Task: estimate the PBEsol result for CsGdO2 [No. 194] (remark: without LO-TO splitting).
Answer: highest-frequency Γ mode without LO–TO splitting 447 1/cm

Q: What does r2SCAN give for Mg2SiSe4 [No. 227] (remark: without LO-TO splitting)?
A: The highest-frequency Γ mode without LO–TO splitting is 397 1/cm.

Task: estimate the LDA result for cubic RuTe2 (at 3 GPa) (remark: without LO-TO splitting).
Answer: highest-frequency Γ mode without LO–TO splitting 247 1/cm
In experiments on RuTe2 (Pa-3) at ambient pressure, the highest zone-centre phonon is 247 cm⁻¹ (single crystal, 80 K, far-infrared reflectance peak).

Task: estimate the rVV10 result for W3MoSe8 [P-6m2] (-2.4% biaxial strain in the (0001) plane) (remark: without LO-TO splitting).
Answer: highest-frequency Γ mode without LO–TO splitting 336 1/cm